CdZnGe2O6 (R3) (on the lattice of CdZnSn2O6) was studied in PBEsol, where its calculated band gap equals 0.83 eV.
ordered AlSb0.5As0.5 (P-4m2, #115) (same cell size and shape as Ga2SbAs) was studied in SevenNet-0 (machine-learned potential), where its elastic constant C44 equals 27.74 GPa, its Poisson's ratio (Hill average) equals 0.321, its longitudinal speed of sound in a polycrystal equals 4.633 km/s, its transverse speed of sound in a polycrystal equals 2.381 km/s and its elastic Debye temperature equals 265.5 K.
AlMnPtTa (F-43m, #216) was studied in RPBE, where its density of states within about 0.2 eV of the Fermi level equals 0.690 states/eV per atom, its mean Fermi velocity equals 2.441 10⁵ m/s, its spin polarisation near the Fermi level equals 58.56 % and its largest spin moment on one atom equals 0.893 μB.
Within PBE, ZnInGe (F-43m) (remark: doubtful: the cell is unstable against strain in DFT) is found to have an elastic constant C11 of 44.75 GPa, an elastic constant C12 of 47.38 GPa and an elastic constant C44 of -21.75 GPa.
Within rev-vdW-DF2, BN (Fmm2, #42) is found to have a volume of 9.0 Å³ per atom. In the lab, BN (F-43m) shows a volume of 5.91 Å³/atom (diffraction).
Within rev-vdW-DF2, zinc-blende InP (F-43m) (-2% biaxial strain in the (001) plane) (remark: without LO-TO splitting) is found to have a highest zone-center phonon frequency of 299 cm⁻¹. In the lab, unstrained InP (zincblende, F-43m) shows a highest zone-centre phonon of 308.2 cm⁻¹ (4.2 K, quoted from earlier work).
Within PET-MAD-S 1.6+D3(BJ) (machine-learned potential), K5NaS3 (P-62m, #189) is found to have a volume of 31.0 Å³ per atom.
CuNiZn2 (Pmmm, #47) was studied in vdW-DF-cx, where its density of states within about 0.2 eV of the Fermi level equals 0.384 states/eV per atom, its mean Fermi velocity equals 6.844 10⁵ m/s, its shear modulus (Hill average) equals 39.30 GPa, its Young's modulus (Hill average) equals 108.5 GPa, its Poisson's ratio (Hill average) equals 0.380 and its longitudinal speed of sound in a polycrystal equals 4.817 km/s.
Within PBE, MgLi2SiS4 (Pmn21) is found to have a density of 1.969 g/cm³, a mean distance to the nearest neighbour of 2.247 Å, a lattice constant a of 7.609 Å, a lattice constant b of 6.856 Å, a lattice constant c of 6.289 Å and a mean distance from the Li site to its 4 nearest neighbours of 2.438 Å.
Within AM05, CdP2Pb (R3m, #160) is found to have a density of states within about 0.2 eV of the Fermi level of 0.191 states/eV per atom and a mean Fermi velocity of 3.894 10⁵ m/s.
Within PBE+D3(BJ), ReSSe (P-3m1, #164) (same cell size and shape as WSSe) is found to have a mean distance to the nearest neighbour of 2.435 Å and a mean distance from the Re site to its 6 nearest neighbours of 2.471 Å.
Within GLLB-SC, an ultrathin sheet of GeSSe is found to have a hole mass (harmonic mean over directions) of 0.643 m_e.
rhombohedral Bi (R-3m, #166) (biaxial ε∥ = -0.5%, (0001) plane) was studied in r2SCAN, where its lattice constant a equals 4.512 Å, its lattice constant c equals 12.47 Å, its density equals 9.473 g/cm³, its mean distance to the nearest neighbour equals 3.067 Å, its shortest distance from Bi to its first shell of neighbours equals 3.067 Å and its longest distance from Bi to its first shell of neighbours equals 3.637 Å. In the lab, unstrained Bi (native bismuth, R-3m) shows a density of 9.8 g/cm³. In the lab, unstrained Bi (rhombohedral, R-3m) shows a = 4.55, c = 11.862 Å.
Within PBEsol0, LaO6Sc2Y (P-3m1, #164) is found to have a calculated smallest direct gap of 5.691 eV.
An ultrathin sheet of Sc2SeTe2 (uniaxial strain of +3% in the sheet plane, transverse to the shortest primitive vector) was studied in PBE, where its mean distance to the nearest neighbour equals 2.798 Å, its height between the outermost atoms equals 6.624 Å, its shortest distance from Se to its first shell of neighbours equals 2.645 Å, its longest distance from Se to its first shell of neighbours equals 2.666 Å and its transverse strain in the plane equals -0.655 %.
ordered In0.25Ga0.75Te (P3m1, #156) (biaxial ε∥ = +1.6%, (0001) plane) was studied in PET-OMAD-S+D3(BJ) (machine-learned potential), where its volume equals 29.6 Å³ per atom.
Within vdW-DF-cx, Ca2Se3Si2Te3 (Cm, #8) (same cell size and shape as Ca2Ge2Se3Te3) is found to have a calculated band gap of 0.00 eV.
ordered Ge0.25Si0.75C (P3m1, #156) (-0.75% axial strain in the [0001] direction) was studied in PBEsol, where its mean transverse strain equals 0.077 %.
B24EuGd3 (P4/mmm, #123) was studied in PBE+U, where its formation energy equals -0.43 eV per atom.
SnGe3SSe3 (Pm) (+1.5% uniaxial strain along [001]) was studied in rev-vdW-DF2, where its lattice constant a equals 4.399 Å, its lattice constant b equals 3.906 Å, its lattice constant c equals 11.17 Å, its density equals 5.238 g/cm³, its mean distance to the nearest neighbour equals 2.565 Å and its shortest distance from Se to its first shell of neighbours equals 2.578 Å.
Within SevenNet-0 (machine-learned potential), SrAl2SnO6 (I-42m) is found to have a formation energy of -2.46 eV per atom.
CaFNSr (R3m, #160) (biaxial ε∥ = +1%, (0001) plane) was studied in r2SCAN, where its calculated band gap equals 2.14 eV.
Within MACE-MPA-0 (machine-learned potential), CsCl-type AgZn (+1.5% axial strain in the [110] direction) is found to have a volume of 16.1 Å³ per atom. Experiment gives unstrained AgZn (Pm-3m) a volume of 15.72 Å³/atom (diffraction).
Within RPBE, B2 CoTi (Pm-3m) (remark: doubtful: it includes the strain energy of another functional's geometry) is found to have a formation energy of -0.36 eV per atom. Experiment gives it a formation enthalpy of -82.6 kJ/mol, or -0.428 eV/atom (298 K, direct synthesis calorimetry).
Within SevenNet-l3i5 (machine-learned potential), O3SnZn (R32, #155) (relaxed from the R32 structure) is found to have a bulk modulus of 151 GPa.
Mg2O3Zn (P63/mmc, #194) was studied in r2SCAN, where its volume equals 11.1 Å³ per atom.
CdZn3O4 (P3m1) (+1.5% biaxial strain in the (0001) plane) was studied in LAK (remark: doubtful: it includes the strain energy of another functional's geometry), where its energy relative to the unstrained cell equals -5.113 meV/atom.
Within PBE+U, CrO7Ta2 (Cm, #8) is found to have a largest spin moment on one atom of 2.790 μB.
Within MACE-MPA-0 (machine-learned potential), HfTa3O8 (Cmmm) (remark: without LO-TO splitting) is found to have a highest zone-center phonon frequency of 592 cm⁻¹.
Within PBEsol, B2 AlRu (Pm-3m, #221) is found to have a lattice constant a of 2.980 Å, a density of 8.033 g/cm³ and a mean distance to the nearest neighbour of 2.581 Å. As measured, it has a = 2.992 Å (diffraction) and a density of 7.87 g/cm³ (CsCl type (B2), theoretical density).
Within vdW-DF, CoRh (P-6m2, #187) is found to have a formation energy of 0.03 eV per atom.
ordered Sn0.5Si0.5C (R3m, #160) was studied in PET-OMAD-S (machine-learned potential), where its shear modulus (Hill average) equals 104.6 GPa, its Young's modulus (Hill average) equals 252.5 GPa, its elastic constant C11 equals 300.4 GPa, its elastic constant C12 equals 93.52 GPa, its elastic constant C13 equals 27.61 GPa and its elastic constant C33 equals 393.7 GPa.